According to r2SCAN, SiGe (C2/c) has a cell length a of 9.582 angstrom, a cell parameter along the b axis of 6.800 angstrom and a c of 6.787 angstrom.

At the PBE level, Al replacing Si (AlSi) (site 4 of 5) in SnSi5C6 (P3m1) (substituted fraction x = 1/15) shows a cell length a of 3.179 angstrom, a c of 15.78 angstrom, an avg. dopant–NN distance (4 neighbors) of 2.009 angstrom and a relative change in mean atomic volume of 0.799 %.

At the PBEsol level, body-centered cubic Ni shows a cell length a of 2.755 angstrom, a volumetric mass density of 9.327 g/cm^3, an average nearest-neighbor distance of 2.385 angstrom and a Ni–neighbour distance averaged over the 8 closest atoms of 2.385 angstrom. Measurements on Ni (bcc, Im-3m) find a = 2.82 Å (film, for GaAs(001), epitaxial on GaAs(001), grown at 170 K). Measurements on Ni (α) find a density of 8.9 g/cm³ (293 K).

At the r2SCAN level, AlTaO4 (Cmmm) shows a cell length a of 6.384 angstrom, a cell parameter along the b axis of 6.493 angstrom, a c of 2.991 angstrom, a volumetric mass density of 7.284 g/cm^3, an average nearest-neighbor distance of 1.939 angstrom and a Ta–neighbour distance averaged over the 6 closest atoms of 1.983 angstrom. Experiment gives AlTaO4 (alumotantite, Pbcn) a density of 7.47 g/cm³.

According to r2SCAN+D3(BJ), P substituting for Se in WSSe (P-3m1) (1 in 8) has a cell length a of 3.239 angstrom, a c of 12.54 angstrom, an avg. dopant–NN distance (3 neighbors) of 2.415 angstrom and a relative change in mean atomic volume of -1.292 %.

At the PBEsol level, WMn (Cmmm) shows a cell length a of 3.099 angstrom, a cell parameter along the b axis of 4.281 angstrom, a c of 4.053 angstrom, a volumetric mass density of 14.75 g/cm^3, an average nearest-neighbor distance of 2.551 angstrom and a minimum atomic pair distance r_min of 2.551 angstrom.

At the PBE level, In3Al3PAs5 (P3m1) shows a cell length a of 4.168 angstrom and a c of 20.62 angstrom.

According to PBEsol, Ag replacing Ni (AgNi) in PtNi2 (P-3m1) (-3% (0001) biaxial strain ({111} of the parent cubic lattice), 12.5% Ag-doped) has a cell length a of 2.550 angstrom, a c of 6.455 angstrom, an avg. dopant–NN distance (12 neighbors) of 2.599 angstrom and a relative change in mean atomic volume of 2.609 %.

According to PBE, Pb replacing Al (PbAl) (site 1 of 2) in ordered In0.4Al0.6As (C2) (substituted fraction x = 1/9) has a cell length a of 13.31 angstrom, a cell parameter along the b axis of 5.963 angstrom, a c of 9.414 angstrom, an avg. dopant–NN distance (4 neighbors) of 2.800 angstrom and a relative change in mean atomic volume of 3.206 %.

According to PBEsol, HfZrTiN3 (P3m1) has a cell length a of 3.137 angstrom and a c of 7.636 angstrom.

According to r2SCAN, Si2GeSn (P3m1) has a cell length a of 4.070 angstrom, a c of 6.741 angstrom, a volumetric mass density of 4.251 g/cm^3, an average nearest-neighbor distance of 2.433 angstrom and a closest contact distance among atoms other than hydrogen of 2.361 angstrom.

According to PBE+D3(BJ), Ga5Al3Se6S2 (P3m1) has a cell length a of 3.711 angstrom and a c of 31.84 angstrom.

According to r2SCAN, HgZnSeTe (P3m1) has a cell length a of 4.339 angstrom, a c of 7.116 angstrom, a volumetric mass density of 6.763 g/cm^3, an average nearest-neighbor distance of 2.562 angstrom and a minimum atomic pair distance r_min of 2.451 angstrom.

According to r2SCAN, Ag replacing Cd (AgCd) (site 1 of 3) in BeCd3Zn2S6 (P3m1) (substituted fraction x = 1/9) has a cell length a of 3.874 angstrom, a c of 19.69 angstrom, an avg. dopant–NN distance (4 neighbors) of 2.474 angstrom and a relative change in mean atomic volume of -0.934 %.

At the PBEsol level, In2Ga5P7 (Imm2) shows a cell length a of 3.928 angstrom, a cell parameter along the b axis of 27.63 angstrom and a c of 5.549 angstrom.

At the LDA level, Zn substituting for Li in LiAlPI (R3m) (25% Zn) shows a cell length a of 4.181 angstrom, a c of 19.83 angstrom, an avg. dopant–NN distance (3 neighbors) of 2.335 angstrom and a relative change in mean atomic volume of 1.346 %.

According to PBEsol, Se substituting for Cl in rock-salt CsCl (Fm-3m) (1 in 16) has a cell length a of 6.909 angstrom, an avg. dopant–NN distance (6 neighbors) of 3.533 angstrom and a relative change in mean atomic volume of 0.929 %.

At the PBE level, Ge replacing Ti (GeTi) in rutile TiO2 (P4_2/mnm) (substituted fraction x = 1/8) shows a cell length a of 4.627 angstrom, a c of 2.961 angstrom, an avg. dopant–NN distance (6 neighbors) of 1.934 angstrom and a relative change in mean atomic volume of -0.933 %.

At the PBE level, Cu replacing Mg (CuMg) (site 2 of 2) in ordered Mg0.25Zn0.75O (Cm) (substituted fraction x = 1/4) shows a cell length a of 21.84 angstrom, a cell parameter along the b axis of 3.280 angstrom, a c of 5.673 angstrom, an avg. dopant–NN distance (4 neighbors) of 2.010 angstrom and a relative change in mean atomic volume of -0.036 %.

At the r2SCAN level, S substituting for N (site 3 of 3) in Sc4InN5 (R-3m) (1 in 15) shows a cell length a of 3.252 angstrom, a c of 39.71 angstrom, an avg. dopant–NN distance (6 neighbors) of 2.504 angstrom and a relative change in mean atomic volume of 3.503 %.

According to PBE, Pb replacing Hf (PbHf) in HfWN2 (P-6m2) (substituted fraction x = 1/9) has a cell length a of 2.952 angstrom, a c of 5.991 angstrom, an avg. dopant–NN distance (6 neighbors) of 2.525 angstrom and a relative change in mean atomic volume of 1.856 %.

According to r2SCAN, Cd replacing In (CdIn) (12-fold site) in LaRhIn5 (P4/mmm) (substituted fraction x = 1/20) has a cell length a of 4.709 angstrom, a c of 7.618 angstrom, an avg. dopant–NN distance (12 neighbors) of 3.313 angstrom and a relative change in mean atomic volume of -0.322 %.

At the r2SCAN level, S replacing N (SN) (site 1 of 8) in ordered W0.5Mo0.5N (P3m1) (4.17% S-doped) shows a cell length a of 2.865 angstrom, a c of 23.16 angstrom, an avg. dopant–NN distance (6 neighbors) of 2.330 angstrom and a relative change in mean atomic volume of 1.777 %.

According to PBE, Zn replacing Al (ZnAl) (site 3 of 3) in InGaAl3As5 (R3m) (substituted fraction x = 1/12) has a cell length a of 4.106 angstrom, a c of 50.63 angstrom, an avg. dopant–NN distance (4 neighbors) of 2.491 angstrom and a relative change in mean atomic volume of -0.197 %.

At the PBE level, Ni replacing Cu (NiCu) in WMoCuAl5 (P4/mmm) (substituted fraction x = 1/4) shows a cell length a of 3.784 angstrom, a c of 8.252 angstrom, an avg. dopant–NN distance (12 neighbors) of 2.698 angstrom and a relative change in mean atomic volume of -0.269 %.

According to PBEsol, ThCr2Si2-type BaZn2As2 has a cell length a of 4.082 angstrom, a c of 13.33 angstrom, a volumetric mass density of 6.252 g/cm^3, an average nearest-neighbor distance of 2.723 angstrom and a minimum atomic pair distance r_min of 2.554 angstrom. As measured, it has a = 4.12, c = 13.578 Å (powder, XRD).

At the PBEsol level, Al replacing Si (AlSi) in NbSiAs (P4/nmm) (substituted fraction x = 1/8) shows a cell length a of 3.484 angstrom, a c of 7.902 angstrom, an avg. dopant–NN distance (8 neighbors) of 2.584 angstrom and a relative change in mean atomic volume of 0.762 %.

According to PBE, CuPt-ordered In0.5Al0.5P has a cell length a of 4.047 angstrom, a c of 19.87 angstrom, a volumetric mass density of 3.603 g/cm^3, an average nearest-neighbor distance of 2.427 angstrom and a minimum atomic pair distance r_min of 2.369 angstrom.

According to PBEsol, O replacing B (O_B) in AlB2-type VB2 (P6/mmm) (substituted fraction x = 1/16) has a cell length a of 2.992 angstrom, a c of 3.018 angstrom, an avg. dopant–NN distance (3 neighbors) of 1.682 angstrom and a relative change in mean atomic volume of 2.373 %.

According to PBEsol, NbVN2 (P3m1) has a cell length a of 3.069 angstrom, a c of 5.690 angstrom, a volumetric mass density of 6.148 g/cm^3, an average nearest-neighbor distance of 1.891 angstrom and a Nb–neighbour distance averaged over the 4 closest atoms of 2.076 angstrom.

At the LDA level, Sb replacing Pb (SbPb) in PbCdTe2 (R-3m) (substituted fraction x = 1/7) shows a cell length a of 4.356 angstrom, a c of 21.14 angstrom, an avg. dopant–NN distance (6 neighbors) of 3.079 angstrom and a relative change in mean atomic volume of -0.528 %.

At the PBE level, Ga replacing Si (GaSi) (site 3 of 5) in PbSi5Ge6 (P3m1) (5% Ga-doped) shows a cell length a of 4.040 angstrom, a c of 20.10 angstrom, an avg. dopant–NN distance (4 neighbors) of 2.461 angstrom and a relative change in mean atomic volume of -0.015 %.